Calculated properties

formula; space group; system; method; mean atomic volume [Å³ per atom]; measured
BN; F-43m; at 4 GPa; PET-MAD-S 1.6 (machine-learned potential); 5.8; BN (F-43m) at ambient pressure: volume = 5.91 Å³/atom (diffraction)